## MoOsB$_3$ (P6$_3$mc)
r2SCAN results
total magnetic moment per atom: 0.00 μ_B/atom

## Tl$_2$HgS$_2$ (I4/mmm)
r2SCAN+rVV10 results
average volume per atom: 30.1 Å³/atom

## MgGeN2 (I-42d)
G0W0 with spin-orbit coupling results
computed band gap: 4.43 eV
measured: MgGeN2 (Pna21): band gap 4.28 eV (film, optical transmittance)

## TiW$_2$Re (Pmma)
r2SCAN results
density ρ: 16.13 g cm⁻³
signed distance to the hull of all other phases (positive above): 26 meV per atom
cohesive energy E$_c$: 7.29 eV/atom
Fermi-level density of states: 0.41 per eV per atom